At the PET-OMat-S (machine-learned potential) level, Au$_2$PbP$_2$ (Cmcm) ((010)-plane biaxial strain: +0.75%) shows a cell volume per atom of 22 Å³/atom. Experiment gives unstrained Au2PbP2 (Cmcm) a volume of 20.64 Å³/atom (diffraction).